According to PET-MAD-S 1.6 (machine-learned potential), tetragonal YTh (No. 123) has an atomic volume of 32.1 Å^3/atom.
According to PBE, monoclinic Bi3SbSeTe5 (No. 8) has an atomic volume of 35.4 Å^3/atom.
At the MACE-MPA-0+D3(BJ) (machine-learned potential) level, cubic Li3AgCl4 (No. 221) shows an atomic volume of 18.2 Å^3/atom.
At the PBEsol level, CdZn5O6 (R3) shows an atomic volume of 12.5 Å^3/atom.
According to MACE-MPA-0+D3(BJ) (machine-learned potential), orthorhombic SnSi2O6 (No. 21) has an atomic volume of 16.2 Å^3/atom.
At the MACE-MPA-0 (machine-learned potential) level, tetragonal SiS2 (I-42d) shows an atomic volume of 23.2 Å^3/atom. In the lab, it shows a volume of 21.34 Å³/atom (diffraction).
At the Stillinger-Weber (force field) level, monoclinic Cd2ZnHgTe4 (No. 8) shows an atomic volume of 32.4 Å^3/atom.
According to PBEsol, orthorhombic W2CrMoO12 (No. 25) has an atomic volume of 13.6 Å^3/atom.
At the PET-OMat-S (machine-learned potential) level, orthorhombic NaGe2N3 (No. 36) shows an atomic volume of 12.6 Å^3/atom.
According to SevenNet-l3i5 (machine-learned potential), orthorhombic Hg3ZnS4 (No. 38) has an atomic volume of 25.2 Å^3/atom.
At the PET-OMat-S (machine-learned potential) level, tetragonal SnSe2 (No. 122) (remark: doubtful: it relaxed to a cell whose proportions differ from the given one's by over 8%) shows an atomic volume of 34.5 Å^3/atom. Measurements on SnSe2 (P-3m1) find a volume of 25.64 Å³/atom (diffraction).
According to PET-OMat-S (machine-learned potential), monoclinic Rb4PdPtC4 (No. 12) has an atomic volume of 27.2 Å^3/atom.
At the PBEsol level, cubic Hf6ZrInN8 (No. 225) shows an atomic volume of 11.5 Å^3/atom.
According to r2SCAN, trigonal Sn3CGe2 (No. 156) has an atomic volume of 24.4 Å^3/atom.
At the PBEsol level, tetragonal NiCu5 (No. 123) shows an atomic volume of 11.1 Å^3/atom.
According to PET-MAD-S 1.6+D3(BJ) (machine-learned potential), orthorhombic BaSrSi4 (No. 20) has an atomic volume of 23.9 Å^3/atom.
At the EAM (force field) level, β-Co shows an atomic volume of 11.2 Å^3/atom. As measured, it has a volume of 11.13 Å³/atom (291 K, diffraction).
According to r2SCAN, tetragonal La2Ni2In (No. 127) has an atomic volume of 22.5 Å^3/atom.
At the r2SCAN+rVV10 level, B2 MgSc shows an atomic volume of 23.1 Å^3/atom.
At the rev-vdW-DF2 level, Hf2CN (P4/mmm) shows an atomic volume of 11.9 Å^3/atom.
At the LDA level, HfTi2NiSi4 (Pm) shows an atomic volume of 14.4 Å^3/atom.
At the r2SCAN level, orthorhombic SnHfGeSiO8 (No. 47) shows an atomic volume of 10.6 Å^3/atom.
At the r2SCAN level, tetragonal Cs2AgInCl2F4 (No. 139) shows an atomic volume of 23.0 Å^3/atom.
According to MACE-MPA-0 (machine-learned potential), tetragonal InLiO (No. 123) has an atomic volume of 13.6 Å^3/atom.
At the PBE level, hexagonal RbAlGeO4 (No. 173) shows an atomic volume of 16.6 Å^3/atom.
At the rigid-ion Morse (force field) level, monoclinic TiGe2O6 (No. 5) shows an atomic volume of 17.6 Å^3/atom.
At the PBEsol level, monoclinic Hf2TaNb2CN4 (No. 8) shows an atomic volume of 11.0 Å^3/atom.
At the LDA level, tetragonal Ge (No. 139) shows an atomic volume of 23.6 Å^3/atom. When Ge (Fd-3m) is measured, the volume is 22.64 Å³/atom (298 K, diffraction).
At the PET-OMat-S (machine-learned potential) level, cubic RbTlCl3 (No. 225) shows an atomic volume of 35.6 Å^3/atom.
According to PBEsol, orthorhombic In2Al3PAs4 (No. 44) has an atomic volume of 24.3 Å^3/atom.
According to PBE, orthorhombic K4Ag2AsP (No. 38) has an atomic volume of 30.0 Å^3/atom.
According to PET-OMAD-S (machine-learned potential), In3Al2GaP3As3 (Cm) has an atomic volume of 24.1 Å^3/atom.